r2SCAN+U gives Na3CoCl6 (R-3) a heat of formation of -1.50 eV/atom.
HSE06+D3 predicts that VCl2·2H2O (C2/m) has a maximum atomic magnetic moment μ$_{max}$ of 2.23 Bohr magnetons, a J$_{s}$ of 0.00 T and an energy of the lowest non-ferromagnetic order relative to the ferromagnetic state of -26 meV per magnetic atom.
r²SCAN gives CoKO$_{2}$ (No. 33) a V/N of 15.1 Å3/atom. As measured, CoKO2 (P4/nmm) has a volume of 14.36 Å³/atom (diffraction).
HSE06 predicts that W$_{2}$TlNaO$_{8}$ (No. 82) has a calculated band gap of 2.43 eV.
r²SCAN gives Ti$_{3}$C$_{2}$ (No. 164) a total magnetic moment per atom of 0.00 μB per atom.
r2SCAN+D4 gives BiLuO$_{2}$Se (No. 11) a calculated band gap of 2.27 eV.
r2SCAN+U fit to orders, Monte Carlo gives beta-CoCsO$_{2}$ (transition: Néel) a Néel temperature T$_{N}$ from a fit to the energies of magnetic orderings of 296 K. Experimentally, it has a Néel temperature of 423.7 K (by muon-spin relaxation).
PBE gives triclinic CuGe4Ho2O12 (P-1) (remark: 4f moments left out) a maximum atomic magnetic moment μ$_{max}$ of 0.63 Bohr magnetons, a J$_{s}$ of 0.00 T and an energy of the lowest non-ferromagnetic order relative to the ferromagnetic state of -1 meV per magnetic atom.
r2SCAN+D4 gives monoclinic germanium arsenide (No. 12) a V/N of 24.1 Å3/atom.
HSEsol gives thallium fluoride (No. 225) a total magnetic moment per atom of 0.00 μB per atom.
r2SCAN+rVV10 predicts that BaRuCl6 (R-3m) has a D$_{calc}$ of 3.74 g/cm³, an energy relative to competing phases of 34 meV per atom and an atomization energy per atom of 3.71 eV/atom.
r²SCAN predicts that ScAsO4·H2O (C2/c) has a r2SCAN-calculated ε$_{inf}$ of 3.11.
r²SCAN gives Zr4Cd2Pb (Cmmm) a heat of formation of -0.18 eV/atom.
r²SCAN predicts that L21 Co$_{2}$ScGe has a shear modulus of 88 GPa and a Young's modulus of 219 GPa.
r2SCAN+rVV10 gives rhombohedral AsSe2TlY2 (R-3m) a D$_{calc}$ of 6.19 g/cm³ and an energy relative to competing phases of 30 meV per atom.
r²SCAN gives KPtF5 (C2/m) (no spin) a D$_{calc}$ of 4.93 g/cm³ and an atomization energy per atom of 3.58 eV/atom.
r²SCAN predicts that NaFeO2 (P41212) has a maximum atomic magnetic moment μ$_{max}$ of 3.53 Bohr magnetons, a J$_{s}$ of 0.00 T and an energy of the lowest non-ferromagnetic order relative to the ferromagnetic state of -417 meV per magnetic atom. When NaFeO2 (R-3m) is measured, the saturation moment per atom is 1.25 μB (in a saturating field, pulsed-field magnetization to 25 T). When NaFeO2 (β, Pna21) is measured, the ordered moment is 4.2 μB (for Fe, 290 K).
PBE gives Al$_{3}$Zr$_{5}$ (No. 140) a V/N of 20.7 Å3/atom.
r²SCAN gives SrCsTeCl (No. 129) (remark: without LO-TO splitting) a maximum zone-center phonon frequency (no LO-TO splitting) of 135 1/cm.
PBE predicts that GdRh5 (P6/mmm) has a D$_{calc}$ of 10.86 g/cm³, an energy relative to competing phases of 68 meV per atom, an atomization energy per atom of 5.68 eV/atom and a Fermi-level density of states of 1.35 per eV per atom.
r²SCAN gives Ir$_{2}$Mg (No. 227) a bulk modulus B$_{0}$ of 209 GPa.
HSE06 gives gallium(I) bromide (No. 62) a calculated band gap of 1.63 eV.
r²SCAN predicts that CrZnF$_{5}$ (No. 15) has a D$_{calc}$ of 4.16 g/cm³, an energy relative to competing phases of 48 meV per atom and an atomization energy per atom of 4.17 eV/atom.
r2SCAN+U predicts that calcium ferrate(IV) (No. 167) has a heat of formation of -2.22 eV/atom.